Calculated properties

beta-germanium(IV) nitride; PET-OMAD-S+D3(BJ) (machine-learned potential); V/N 12.2 A^3/atom
Pb6S5Se (space group C2/m), (100) surface, 19.2 Å film; PBE; E_vac − E_VBM 4.35 eV
B1 lead(II) telluride (001) surface, 9.8 Å thick film; PBE; electron affinity χ 3.74 eV; vs experiment: PbTe (Fm-3m): electron affinity 4.6 eV (photoemission)
BiSbTe3 (space group P2/m), sheet, 1 layer; LDA; E_vac − E_VBM 5.17 eV
orthorhombic Fe₂CoNi (110) surface (space group Pmmm, orthorhombic), 6.1 Å thick film; MACE-MPA-0 (machine-learned potential); surface energy γ 2.03 J/m2
ZnAl2 (space group P-3m1), (10-10) surface, 14.5 Å film; PBE; theoretical band gap 0.00 eV
InGa3SeS3 (space group P3m1), Bi substituting for Se, 1 in 4; LDA (remark: doubtful: the moment doesn't fit the electron count, so bands are partly filled on this k-mesh); net spin magnetisation per cell 0.555 μ_B; largest single-site spin moment (m_max) 0.118 μ_B
CuInTe2 (space group I-42d), (110) surface, 4.4 Å film; PBEsol; electron affinity χ 3.89 eV
tetragonal tetrapalladium sulfide (001) surface (space group P4̄2₁c, tetragonal), 8.3 Å thick film; PBEsol; average DOS within approximately ±0.2 eV of the Fermi level 0.644 states/eV per atom
W₂MoTeS₃Se₂, isolated sheet; r2SCAN (remark: doubtful); E_vac − E_VBM 5.21 eV
LiTi3S6 (space group P-3m1), Cl substituting for S (site 2 of 3), 1 in 18; PBE+D3(BJ); a-axis lattice constant 3.368 angstrom; unit-cell edge length c 17.27 angstrom; average distance from the impurity site to the 3 nearest atoms 2.544 angstrom; relative change in volume per atom 0.980 %
rhombohedral SnSiGe₂ (112̄0) surface (space group R3m, rhombohedral), d_slab = 4.1 Å, hydrogen termination; PBEsol; E_vac − E_VBM 4.95 eV
monoclinic In₄P₃As (space group Pm, monoclinic), N incorporated on the P sublattice (N_{P}) (site 3 of 3), on 1 of 12 sublattice sites; rSCAN (remark: doubtful: it includes the strain energy of another functional's geometry); substitution energy 1.31 eV
δ′-niobium mononitride (space group P6₃/mmc, hexagonal); PBE+D2; average DOS within approximately ±0.4 eV of the Fermi level 0.203 states/eV per atom
WTaTe4 (space group P-6m2), Sc substituting for W, 25% Sc; LAK; average DOS within approximately ±0.4 eV of the Fermi level 0.556 states/eV per atom
rhombohedral NiHfO₃ (space group R3̄, rhombohedral); r2SCAN; largest single-site spin moment (m_max) 1.671 μ_B
rhombohedral BiSbI₆ (space group R3, rhombohedral); PBE+D3(BJ) (remark: without LO-TO splitting); highest Γ-point phonon frequency 151 cm-1
GaSe (space group C2/m); LDA; electron effective mass m* 0.27 mₑ; vs experiment: GaSe (phase not stated): electron mass 0.5 m_e (in the basal plane, indirect-gap conduction band minimum)
orthorhombic TiTaSi₄ (space group F222, orthorhombic), Ge incorporated on the Si sublattice (Ge_{Si}) (14-fold site), on 1 of 24 sublattice sites; r²SCAN+rVV10 (remark: doubtful: it includes the strain energy of another functional's geometry); substitution energy 0.41 eV
orthorhombic W₂Nb₂AsP₃ (space group Fmm2, orthorhombic), neutral W-site vacancy (V_{W}), vs. pure elements, 24 atoms/cell; SevenNet-0 (machine-learned potential); defect formation enthalpy ΔH_f 0.51 eV
rhombohedral Sr₂Pd₃Pt (space group R3̄m, rhombohedral); PET-OMat-S (machine-learned potential); compression modulus 87 GPa
monoclinic Au₅Ag (110) surface (space group C2/m, monoclinic), 8.2 Å thick film; PBEsol; work function Φ 4.93 eV
monoclinic TiMoIr₃Co₃ (space group Pm, monoclinic); PBEsol; average DOS within approximately ±0.4 eV of the Fermi level 0.889 states/eV per atom
rhombohedral InGaO₃ (0001) surface (space group R3̄, rhombohedral), 14.1 Å thick film; MACE-MPA-0+D3(BJ) (machine-learned potential); surface energy γ 1.55 J/m2